Calculated properties

SCAN run on K3NaSn3Se8 in P4/nbm finished: E_form = -0.88 eV atom⁻¹
AM05 run on Heusler VRu2Si finished: E_form = -0.61 eV atom⁻¹
LAK run on B2 AuY finished: E_form = -0.82 eV atom⁻¹
revPBE run on monoclinic samarium niobate in #15 finished: E_form = -2.98 eV atom⁻¹
optB86b-vdW run on ReO3-type scandium fluoride finished: E_form = -4.08 eV atom⁻¹ [experimental value: formation enthalpy = -1629 kJ/mol (298.15 K, fluorine calorimetry)]
r2SCANh run on orthorhombic CdCs2Ge3S8 in #19 finished: E_form = -0.85 eV atom⁻¹
r2SCAN+D4 run on cubic YCu intermetallic in #221 finished: E_form = -0.20 eV atom⁻¹ [experimental value: formation enthalpy = -39 kJ/mol]
r2SCAN0 run on cubic antimony trioxide finished: E_form = -1.38 eV atom⁻¹ [experimental value: formation enthalpy = -686.2 kJ/mol (cubic, 298 K)]
PBEsol run on NaSc(SeO3)2 in Pnma finished: E_form = -1.78 eV atom⁻¹
BEEF-vdW run on tetragonal lithium tetraborate in #110 finished: E_form = -2.42 eV atom⁻¹ [experimental value: formation enthalpy = -803.6 kcal/mol (polycrystal, 298 K, solution calorimetry)]
PBEsol run on RbH2PO4 in I-42d finished: E_form = -1.92 eV atom⁻¹ [experimental value: formation enthalpy = -1562.9 kJ/mol (298 K)]
MS2 run on orthorhombic strontium tetraborate in #31 finished: E_form = -2.68 eV atom⁻¹ [experimental value: formation enthalpy = -3332.6 kJ/mol (orthorhombic, 298 K)]